compound; symmetry; functional; atomic volume [Å³ per atom]; experiment
tetragonal GeTe₂; I4/mcm, tetragonal; r2SCAN+rVV10; 27.7; -
1T-NiTe2; P-3m1; r2SCAN+D4; 22.7; volume = 22.94 Å³/atom (diffraction)
triclinic Ag₂₄OsP₇Te₃₂; P1, triclinic; r2SCAN+rVV10; 28.9; -
Na2CaSi4; R-3m; r2SCAN+rVV10; 24.2; -
orthorhombic Th-Cu compound ThCu₆; Pnma, orthorhombic; r²SCAN; 14.6; volume = 14.87 Å³/atom (diffraction)
trigonal Sr₂ZrN₂ (strontium zirconium nitride); P3̄m1, trigonal; vdW-DF-cx; 19.2; -
orthorhombic Re-Al compound ReAl₆; Cmcm, orthorhombic; r²SCAN; 16.0; -
orthorhombic CaIrGe₂ (calcium iridium germanide); Immm, orthorhombic; r²SCAN; 19.4; -